Calculated properties

1. Pt in Fm-3m: MS2 elastic tensor component C44 71.88 GPa; vs experimental value: C44 76.5 GPa (single crystal, 300 K)
2. RbLaGe₂O₆ in P4/mmm: PBEsol formation energy from the elements -2.16 eV atom⁻¹
3. ThPd₂Si₂ in I4/mmm: PBEsol V/N 17.4 Å³ per atom
4. Ti₂AlC MAX phase in P6₃/mmc: PET-OMat-S (machine-learned potential) V/N 14.0 Å³ per atom
5. gadolinium orthovanadate (GdVO₄) in I4₁/amd: PBE a 7.280 Å, unit-cell edge length c 6.378 Å, crystal density 5.349 g/cm^3, ⟨d_NN⟩ 1.831 Å, min. O–1NN distance 1.724 Å, first-shell O bond distance (max.) 1.724 Å; vs experimental value: a = 7.211, c = 6.35 Å (zircon type, X-ray diffraction), density 5.48 g/cm³ (zircon, single crystal)
6. galena (lead monosulfide), uniaxial strain ∥ [001]: +2.4%, transverse dimensions constant: GLLB-SC orientationally averaged effective hole mass (harmonic average) 0.185 m_0; vs experimental value: unstrained PbS (Fm-3m): hole mass 0.1 m_e (approximate)
7. Sc2Te3 in R-3m: PBE+D3(BJ) elastic tensor component C33 55.05 GPa, elastic tensor component C44 18.25 GPa, Poisson's ratio (Voigt–Reuss–Hill average) 0.229, polycrystalline longitudinal sound velocity 3.395 km s⁻¹, polycrystalline shear wave velocity 2.013 km s⁻¹, Debye temperature (elastic) 217.5 K
8. KScSn₂O₆ in Amm2: MACE-MPA-0 (machine-learned potential) (remark: without LO-TO splitting) highest phonon wavenumber at q = 0 (without LO–TO splitting) 733 1/cm
9. TiMoN₂ in P-6m2, P = 9 GPa: PET-OMat-S (machine-learned potential) (remark: without LO-TO splitting) highest phonon wavenumber at q = 0 (without LO–TO splitting) 637 1/cm
10. GeSi₂N₄ in Pm: GFN1-xTB (tight binding) electron effective mass m* 0.89 m_0
11. ZnBi₂GeO₆ in R3, keeping the ZnBi₂SnO₆ lattice: HSEsol calculated energy gap 4.13 eV
12. NaCl-type stannous selenide: PBEsol V/N 26.2 Å³ per atom; vs experimental value: volume 27.27 Å³/atom (diffraction)
13. NiCuAl₂ in P4/mmm: PBE V/N 12.7 Å³ per atom
14. L21 MnRh₂Sn: WC magnetization M 1.18 Bohr magnetons per atom; vs experimental value: saturation moment per atom 0.775 μB (L2_1)
15. fcc elemental tin: PBEsol+D3(BJ) near-Fermi-level density of states (DOS, window half-width ≈ 0.2 eV) 0.531 states/eV per atom, mean magnitude of the group velocity on the Fermi surface 15.07 10⁵ m/s
16. ordered Ba₀.₅Sr₀.₅HfO₃ in Amm2: mBJ (remark: doubtful) orientationally averaged effective hole mass (harmonic average) 1.436 m_0
17. Li₂SrSnS₄ in I-42m: PBE calculated energy gap 2.46 eV; vs experimental value: band gap 3.1 eV (powder, optical absorption edge)
18. silicon(IV) oxide (SiO₂) in P4₂/mnm, keeping the GeO₂ lattice: LDA calculated energy gap 2.21 eV; vs experimental value: unstrained SiO2 (α-quartz, P3121): band gap 8.9 eV
19. K₂BiNbO₆ in Pmm2: PBEsol minimum optical phonon frequency ω_min at the Γ point (imaginary modes negative) -171.6 1/cm
20. Al₃As₂Sb in Imm2, [100] axis strained uniaxially by +2.4%: PBEsol E_strained − E_unstrained 3.979 meV per atom, uniaxial stress σ (positive in tension) 2.134 GPa
21. HfZrO4 in Pban: r2SCAN calculated energy gap 4.81 eV
22. AlBiO₃ in R-3, under biaxial strain of -1.2% in the (0001) plane: PBE+D3(BJ) calculated energy gap 2.98 eV
23. PtBrCl in Cc, under biaxial strain of +1% in the (010) plane: LDA orientationally averaged effective hole mass (harmonic average) 1.251 m_0
24. AgInSeS in I212121, +2% biaxial strain in the (010) plane: HSE06@PBE calculated min. direct gap 1.033 eV
25. filled skutterudite LaFe₄As₁₂ in Im-3: PBE magnetization M 0.03 Bohr magnetons per atom; vs experimental value: saturation moment per atom 0.0071 μB (filled skutterudite, polycrystal)
26. PtNi₇Ge₇Si in Cm: PBE (remark: doubtful: it includes the strain energy of another functional's geometry) formation energy from the elements -0.30 eV atom⁻¹
27. ordered W₀.₅Mo₀.₅Al₅ in P312, uniaxial strain ∥ [1-100]: +1%, transverse dimensions constant: PBE ⟨d_NN⟩ 2.758 Å, min. Mo–1NN distance 2.753 Å, first-shell Mo bond distance (max.) 2.867 Å
28. gallium mononitride (GaN): PBE elastic tensor component C33 353.4 GPa, elastic tensor component C44 89.24 GPa, Poisson's ratio (Voigt–Reuss–Hill average) 0.246, estimated Vickers hardness (empirical correlation) 15.77 GPa, polycrystalline longitudinal sound velocity 7.239 km s⁻¹, polycrystalline shear wave velocity 4.204 km s⁻¹; vs experimental value: C33 381 GPa (wurtzite, single crystal, GaN substrate), C44 105 GPa (wurtzite, single crystal, bulk), Poisson's ratio 0.18 (single crystal, 298 K), microindentation hardness 10.2 GPa (wurtzite), longitudinal speed of sound 7.8 km/s (from the single-crystal elastic constants), transverse speed of sound 4.44 km/s (from the single-crystal elastic constants)
29. NdAuAl₄Ge₂ in R-3m: PBE magnetization M 0.44 Bohr magnetons per atom; vs experimental value: saturation moment per atom 0.1762 μB (single crystal, in a saturating field, along c, 1.8 K, magnetisation at 7 T)
30. ScNi₂Si₂ in I4/mmm, keeping the LaNi₂Si₂ lattice: PBEsol ρλ product along [001] 8.826 10⁻¹⁶ Ω m²
31. ordered Na₀.₂₅K₀.₇₅H in Pmmm: r2SCAN crystal density 1.468 g/cm^3, ⟨d_NN⟩ 2.658 Å, a 3.822 Å, b-axis lattice constant 5.496 Å, unit-cell edge length c 7.773 Å, average of the 6 shortest interatomic distances from the K site 2.768 Å
32. N-phase sodium metaniobate: PBE formation energy from the elements -2.55 eV atom⁻¹; vs experimental value: NaNbO3 (Pbcm): formation enthalpy -1315.9 kJ/mol (298 K)